## Hg₂STe (space group R3m), (112̄0) facet, film thickness 6.6 Å
LDA results
CBM depth below vacuum: 4.5 eV

## wurtzite SiC, neutral silicon vacancy (VSi), 36-atom supercell
PBE results
average outward movement of the atoms coordinating the defect site: 0.198 Å
largest host-atom relaxation distance: 0.201 Å

## Al₂AgCo (space group P4/mmm), (110) facet, film thickness 6.0 Å
MACE-MPA-0 (machine-learned potential) results
surface energy γ: 1.3 J/m^2

## AlBN₂ (space group R3m), (112̄0) facet, film thickness 4.3 Å
SevenNet-0 (machine-learned potential) results
surface energy γ: 1.4 J/m^2

## WTi₃Si₈ (space group C2), neutral tungsten-on-titanium antisite (WTi) (site 2 of 2), 36-atom supercell
r2SCAN results
average outward movement of the atoms coordinating the defect site: -0.020 Å
largest host-atom relaxation distance: 0.225 Å

## C15 Pt₂Sr, barium atom occupying a strontium lattice site (BaSr), 1/8 substitution
PBE results
energy of substitution: 0.3 eV

## BiPbTi₂O₆ (space group R3)
r2SCAN results
density of states within about 0.2 eV of the Fermi energy: 0.328 states/eV per atom

## SnSi₃Ge₄ (space group P4̄3m)
GFN1-xTB (tight binding) results
V/N: 24 Å^3/atom

## Ga₃In₄P₆As (space group Cm), neutral phosphorus-on-indium antisite (PIn) (site 3 of 4), 28-site supercell, all Δμ = 0 relative to the elemental phases
PBE results
remark: doubtful: it includes the strain energy of another functional's geometry
ΔEf: 2.0 eV

## TiHgN₂ (space group P3m1), (112̄0) facet, film thickness 5.1 Å
PBE results
CBM depth below vacuum: 3.3 eV

## alpha-ZnP2 (space group P43212), (001) surface, 4.6 Å film
PBEsol results
valence band maximum below the vacuum level: 5.1 eV

## ZrHf3Al2N2 (space group P3m1), Ga substituting for Al (next to 6 Al and 6 Hf), 25% Ga
PBE results
density of states within about 0.4 eV of the Fermi energy: 0.338 states/eV per atom

## In2Ga2As3Sb (space group Pm)
PET-MAD-S 1.6 (machine-learned potential) results
V/N: 27 Å^3/atom

## Cu3TaSe4 (space group P-43m), Te substituting for Se, 1 in 16
PBEsol results
energy of substitution: 0.5 eV

## beta-Cu2HgI4 (space group I-42m), (101) surface, 11.1 Å film
PBE results
surface energy γ: 0.1 J/m^2

## NiSi, (001) film, about 8 Å thick, with Al for the outermost Si
PBEsol results
density of states within about 0.2 eV of the Fermi energy: 0.376 states/eV per atom

## Ni₂GeSi (space group P2₁), (100) facet, film thickness 4.6 Å
PBE results
density of states within about 0.2 eV of the Fermi energy: 0.416 states/eV per atom

## A15 Mo₃Si (space group Pm3̄n), arsenic atom occupying a silicon lattice site (AsSi), 1/8 substitution
r2SCAN results
density of states within about 0.4 eV of the Fermi energy: 0.469 states/eV per atom

## MoSi2C3 (space group Imm2), (010) surface, 19.2 Å film
r2SCAN results
calculated band gap: 0.0 eV

## theta-Al2O3 (space group C2/m), (100) surface, 17.4 Å film
BLYP results
CBM depth below vacuum: 2.2 eV
measured: Al2O3 (amorphous): electron affinity 3 eV

## ZnCdSSe (space group R3m), (112̄0) facet, film thickness 4.1 Å
PBEsol results
calculated Eg^dir: 2.227 eV
measured: Cd0.5Zn0.5S0.5Se0.5 (wurtzite, P63mc): band gap 2.45 eV (film, 300 K, optical transmission)

## Mo₂SeTe₃ (space group P3m1), neutral selenium vacancy (VSe), 24-atom supercell
B3LYP results
remark: doubtful: the run may have ended in a false, metastable or unconverged electronic or spin state
calculated HOMO-LUMO gap: 0.000 eV
total magnetization of the cell: 0.500 μB
maximum site-projected spin moment: 0.170 μB

## PdTiZr₂Si₄ (space group Pm), gallium atom occupying a silicon lattice site (GaSi) (site 2 of 4), 12.5% Ga substitution
r2SCAN results
a-axis lattice constant: 5.044 Å
b-axis length: 3.741 Å
cell parameter along the c axis: 7.168 Å
⟨dNN⟩ (dopant site, 9-fold coordination): 2.758 Å
atomic volume change ΔΩ/Ω0: 0.553 %

## Ag₂CO₃ (space group P2₁/m), (001) facet, film thickness 4.9 Å
r2SCAN+D3(BJ) results
surface energy γ: 0.7 J/m^2

## Si₄SeS₇, 2D sheet
PBEsol results
calculated band gap: 3.1 eV

## MgCd5Se3Te3 (space group P3m1), As substituting for Te (next to 3 Cd and 1 Mg), 1 in 9
PBEsol results
energy of substitution: 1.4 eV

## Mo₂WN₃ (space group P6̄m2)
PET-MAD-S 1.6 (machine-learned potential) results
Hill-averaged shear modulus GH: 109.5 GPa
E_VRH: 292.5 GPa
elastic stiffness c11: 467.4 GPa
elastic stiffness c12: 189.7 GPa
elastic stiffness c13: 199.0 GPa
elastic stiffness c33: 568.9 GPa

## SrPtZnGa (space group R3m)
PBEsol results
formation energy from the elements: -0.6 eV atom⁻¹

## rhombohedral BiI3 (space group R-3), sheet, 4 layers
HSE06+D3(BJ) results
calculated Eg^dir: 3.074 eV
measured: bulk BiI3 (R-3): smallest direct gap 1.96 eV (single crystal, spectroscopic ellipsometry)

## 2H-WTe₂, 2D sheet, 1-layer-thick film
rev-vdW-DF2 results
valence band maximum below the vacuum level: 4.9 eV

## IrCoHfSi₂ (space group Cmme), (110) facet, film thickness 4.8 Å
SevenNet-0 (machine-learned potential) results
surface energy γ: 1.5 J/m^2

## PbAgLi₂ (space group F4̄3m), (110) facet, film thickness 4.7 Å
PBEsol results
work function: 3.8 eV